Calculated properties

compound, symmetry, system, measured, method, remark, result
MoRu, P-6m2, "biaxially strained by +1.6% in the (0001) plane, cell otherwise fixed", "unstrained Mo0.5Ru0.5 (alloy): band gap = 0 eV (a metal, no gap)", TPSS, -, theoretical band gap 0.0 eV
MnFeNi6, P4/mmm, "biaxially strained by +2.4% in the (110) plane, cell otherwise fixed", -, PW91, -, DOS within ~0.2 eV of EF 0.793 states/eV per atom; spin polarization ratio near the Fermi energy -40.93 %; largest atomic spin magnetic moment 3.391 μB
HgInAlTe4, I-4, -, -, PBEsol, -, a-axis lattice constant 6.120 Å; c-axis length 12.22 Å; theoretical density 6.189 g/cm^3; average nearest-neighbor distance 2.688 Å; minimum distance from Te to its nearest neighbors 2.636 Å; longest Te bond length in the first coordination shell 2.827 Å
SnMgSe2, P4mm, -, -, rev-vdW-DF2, -, formation energy per atom -0.6 eV/atom
ZrTiS4, P-3m1, -, -, PBE+D3(BJ), -, formation energy per atom -1.5 eV/atom
MgZnO2, R-3m, "-3% [0001] uniaxial strain, lateral dimensions fixed", Mg0.5Zn0.5O (alloy): band gap = 4.5 eV (film), GW (G0W0 from PBEsol), -, theoretical band gap 4.9 eV
Rb2AgSbCl6, Fm-3m, -, -, PBEsol, -, V/N 29 Å^3/atom
Hf3TiO8, I-42m, -, -, PBEsol, -, V/N 11 Å^3/atom
SrIr2, Fd-3m, -, "band gap = 0 eV (Laves, a metal, no gap)", PBEsol, -, theoretical band gap 0.0 eV
beta-tin-type InSb, -, -, "InSb (sphalerite, F-43m): band gap = 0.18 eV (at Γ)", HSE06+D4, -, theoretical band gap 0.0 eV
AlCu, R-3m, (10-10)-plane biaxial strain: +0.8%, -, EAM (force field), -, "strain energy per atom 1.076 meV per atom; average in-plane normal stress (+ tensile, − compressive) 1.633 GPa"
MnNiP, P-62m, -1.6% biaxial strain in the (0001) plane, -, PET-OMat-S (machine-learned potential), -, V/N 11 Å^3/atom
SiGe, Cm, (010)-plane biaxial strain: +0.8%, -, MACE-MPA-0 (machine-learned potential), -, V/N 22 Å^3/atom
Ge2Si4C, Cm, (010)-plane biaxial strain: -3%, -, LDA, -, a-axis lattice constant 11.77 Å; b 3.699 Å; c-axis length 10.58 Å; theoretical density 3.904 g/cm^3; average nearest-neighbor distance 2.081 Å; minimum distance from Ge to its nearest neighbors 1.949 Å
zinc-blende CdS, F-43m, -, "CdS (F-43m): highest zone-centre phonon = 246 cm⁻¹ (film, 4.1 nm, 100 K, in situ resonant Raman)", PBEsol, without LO-TO splitting, highest phonon wavenumber at q = 0 (without LO–TO splitting) 235 cm⁻¹
Al2NP, P3m1, -, -, r2SCAN+D3(BJ)-ATM, -, formation energy per atom -0.6 eV/atom
NaLaZr2O6, I-42m, -, -, RPBE, -, theoretical band gap 3.7 eV
TaMoCN, P-6, -, -, r²SCAN, -, formation energy per atom -0.6 eV/atom
PbMo5Ge6, P3m1, -, -, MACE-MPA-0 (machine-learned potential), -, frequency of the lowest Γ-point optical mode (negative values denote imaginary frequencies) 14.65 cm⁻¹
RbNa5S6, Amm2, (010)-plane biaxial strain: +3%, -, PET-OMat-S+D3(BJ) (machine-learned potential), -, "strain energy per atom 5.592 meV per atom; average in-plane normal stress (+ tensile, − compressive) 1.165 GPa"
TaHfC2, P-6m2, -, -, WC, -, DOS within ~0.2 eV of EF 0.285 states/eV per atom; average Fermi velocity 6.097 10⁵ m/s
SnGeSi2O8, Pmmm, applied [100]–[001] shear of +2.25%, -, PBE0@PBE, -, theoretical lowest direct bandgap 4.399 eV
In2Ga3Al3N8, Pm, (001)-plane biaxial strain: -1.5%, -, LDA, -, theoretical band gap 1.1 eV
KLaZr2O6, I-42m, (001)-plane biaxial strain: -1.2%, -, r²SCAN, -, V/N 14 Å^3/atom